Simulation summary

crystal  symmetry  system  lab value  method  result
Cs2Li2MgZnS4  C222  -  -  DFT-PBEsol  transverse acoustic velocity vT in polycrystalline form 2.371 km s⁻¹; Debye characteristic temperature from elastic data 274.4 K
ordered Hg0.2Cd0.8S0.2Se0.8  Imm2  -  -  PET-OMAD-S (machine-learned potential)  heat of formation -0.5 eV/atom
cristobalite-type aluminium phosphate  I-4  -1% biaxial strain in the (001) plane  unstrained AlPO4 (P3121): volume = 12.89 Å³/atom (diffraction)  MS-PBEl  cell volume per atom 16 Å^3/atom
Ba2Ca2ZnCdS6  Amm2  -  -  DFT-PBEsol  heat of formation -1.7 eV/atom